First-principles data

At the PBE level, NbHfN2 [C2/m] (-1.2% uniaxial deformation along [100]) shows an average volume per atom of 11 A^3/atom.
At the PET-OMAD-S (machine-learned potential) level, α-PbF2 [Pnma] shows an average volume per atom of 16 A^3/atom. As measured, PbF2 (Pnma) has a volume of 15.91 Å³/atom (diffraction).
At the PBE+D4 level, Li2AuAsTe4 [P-42m] ((110)-plane biaxial strain: -2.4%) shows an average volume per atom of 29 A^3/atom.
At the PBE level, ordered W0.75Mo0.25N [P3m1] shows an average volume per atom of 12 A^3/atom.
According to PBEsol, ordered GaP0.5Sb0.5 [R3m] has an average volume per atom of 24 A^3/atom.
At the LAK level, KO [P-62m] shows an average volume per atom of 18 A^3/atom. Experimentally, KO (Cmce) has a volume of 19.10 Å³/atom (diffraction).
According to PET-MAD-S 1.6 (machine-learned potential), WNbCN [Pmma] has an average volume per atom of 11 A^3/atom.
According to PBE+D3(BJ), zinc-blende CdTe [F-43m] has an average volume per atom of 35 A^3/atom. When it is measured, the volume is 34.01 Å³/atom (diffraction).
According to PBEsol, VHfCu2O4 [P4/mmm] has an average volume per atom of 10 A^3/atom.
At the PBE level, MnSe [I-4m2] ((110)-plane biaxial strain: -2%) shows an average volume per atom of 24 A^3/atom. When unstrained MnSe (P63mc) is measured, the volume is 24.70 Å³/atom (diffraction).
According to ADP (force field), Nb [Fm-3m] has an average volume per atom of 17 A^3/atom. As measured, Nb (Im-3m) has a volume of 18.07 Å³/atom (diffraction).
At the PBE level, ordered AgIn0.5Ga0.5Se2 [Ama2] shows an average volume per atom of 28 A^3/atom.
According to PBE, α-MnTe [P63/mmc] (remark: doubtful) has an average volume per atom of 24 A^3/atom. In the lab, it shows a volume of 25.70 Å³/atom (300 K, diffraction).
According to PBE, ferroelectric orthorhombic HfO2 has an average volume per atom of 11 A^3/atom. In experiments on HfO2 (P21/c), the volume is 11.53 Å³/atom (diffraction).
At the PBE level, ZrO2 [Pa-3] (at 8 GPa) shows an average volume per atom of 12 A^3/atom. Experiment gives ZrO2 (P21/c) at ambient pressure a volume of 11.74 Å³/atom (diffraction).
According to PBEsol, SrBaNF [R3m] has an average volume per atom of 21 A^3/atom.